DFT results

crystal; symmetry; system; method; remark; result; observed
Fe2Pd; Fmmm, no. 69; -; DFT-PBEsol; -; net moment 1.97 μB per atom; -
ZnSnBr6; -; sheet, +1% biaxial strain in its plane; DFT-PBEsol; doubtful; mean electron mass 1.00 electron masses; -
stannite-type CZGS; -; on the lattice of Cu2ZnSnS4; DFT-PBEsol; -; "mean distance to the nearest neighbour 2.319 Å; mean distance from the Ge site to its 4 nearest neighbours 2.307 Å"; -
Cu2Zn3O5; R3m; on the lattice of Cd2Zn3O5; DFT (LDA); -; net moment 0.00 μB per atom; -
thallium gallium ditelluride; I4/mcm, no. 140; -; DFT (LDA); -; volume 28.2 Å³ per atom; volume 30.48 Å³/atom (diffraction)
Al3AsNP; P3m1, no. 156; -; DFT (LDA); -; energy of formation -0.58 eV per atom; -
indium(II) telluride; P63/mmc, no. 194; -3.6% biaxial strain in the (0001) plane; PBEsol+D3(BJ); -; computed band gap 0.21 eV; InTe (P63/mmc): band gap 1.8 eV (film, 2 layers, scanning tunnelling spectroscopy)
CoIn3Ni2; Cmmm, no. 65; -; PET-OMat-S (machine-learned potential); -; energy of formation -0.10 eV per atom; -
wurtzite indium(III) phosphide; -; -; DFT-HSE06; -; computed smallest direct gap 1.558 eV; InP (P63mc): band gap 1.42 eV (nanostructure, 300 K, photoluminescence)
BaO6SnSrZr; P4/mmm, no. 123; -; rigid-ion Morse (force field); -; volume 14.2 Å³ per atom; -
rutile TiO2; P42/mnm; -; DFT-r2SCAN; -; lowest optical phonon at the zone centre (negative if imaginary) 110.2 cm⁻¹; -
B2FeNi; Pmc21, no. 26; -; DFT-PBEsol; doubtful: the average over energy may be far from the value at the Fermi level itself, and can even change the other way; density of states within about 0.2 eV of the Fermi level 0.325 states/eV per atom; -
Ca6MgTl; R-3m, no. 166; +3% biaxial strain in the (0001) plane; DFT-PBEsol; -; volume 34.8 Å³ per atom; -
CuAu-ordered In0.5Ga0.5Sb; -; +2% uniaxial strain along [110]; DFT-PBEsol; -; lowest optical phonon at the zone centre (negative if imaginary) 41.85 cm⁻¹; -
AsCaClMg; Pmm2, no. 25; -; SevenNet-0 (machine-learned potential); without LO-TO splitting; top optical phonon 298 cm⁻¹; -
Mg5O6Zn; R3, no. 146; -; DFT-PBE; -; lowest optical phonon at the zone centre (negative if imaginary) 144.5 cm⁻¹; -
CdVO3; Cmcm; started as Cmcm; DFT-r2SCAN; -; "lattice constant a 5.534 Å; lattice constant b 11.09 Å; lattice constant c 5.312 Å; density 4.308 g/cm³; mean distance to the nearest neighbour 1.867 Å; shortest distance from Cd to another atom 2.128 Å"; -
O7ScSi2Y; C2/c, no. 15; C2 order with 33% unlike pairs; DFT-PBE; doubtful; hole mass (harmonic mean over directions) 3.106 m_e; -
SnZnO2; Cm; at 12 GPa; DFT (LDA); -; computed smallest direct gap 1.272 eV; -
AlGa2In3N6; P31m, no. 157; +3% uniaxial strain along [0001], other dimensions held; GFN1-xTB (tight binding); -; "energy relative to the unstrained cell 6.471 meV/atom; uniaxial stress, positive in tension 4.534 GPa"; -
FHK2; P4/mmm, no. 123; +1% biaxial strain in the (110) plane; DFT-PBEsol; without LO-TO splitting; top optical phonon 628 cm⁻¹; -
GePbSi14; P-42m, no. 111; -; PET-OMAD-S (machine-learned potential); without LO-TO splitting; top optical phonon 486 cm⁻¹; -
BFeNi3Pr; P6/mmm, no. 191; -; DFT-PBE; -; energy of formation -0.30 eV per atom; -
AlGa2In3Sb6; Cm, no. 8; -; DFT-PBEsol; -; volume 31.6 Å³ per atom; -
Mn2Na2O7Sb2; P-3m1, no. 164; -; DFT-r2SCAN; -; largest spin moment on one atom 3.750 μB; -
ordered Sc0.5In0.5N; P4/mmm, no. 123; +3% uniaxial strain along [001], other dimensions held; DFT-PBE; without LO-TO splitting; top optical phonon 444 cm⁻¹; -
Al3IrPt4; P3m1, no. 156; -; MACE-MPA-0 (machine-learned potential); -; lowest optical phonon at the zone centre (negative if imaginary) 36.39 cm⁻¹; -
EuNb2O6; P4/mmm, no. 123; -2% uniaxial strain along [001]; DFT-PBEsol; doubtful; "density of states within about 0.2 eV of the Fermi level 0.574 states/eV per atom; spin polarisation near the Fermi level 77.72 %"; -
Sb4ScY; Amm2, no. 38; at 1.5 GPa; RPBE; -; density of states within about 0.2 eV of the Fermi level 0.535 states/eV per atom; -
Ba3HfO9Ti2; Amm2, no. 38; +2% uniaxial strain along [001]; rSCAN; -; mean electron mass 1.00 electron masses; -
Pt3Si8Ta5; Pm, no. 6; -; PET-OMAD-S (machine-learned potential); without LO-TO splitting; top optical phonon 462 cm⁻¹; -
HLiO6Ta2; R3, no. 146; -; mBJ; -; computed smallest direct gap 4.838 eV; -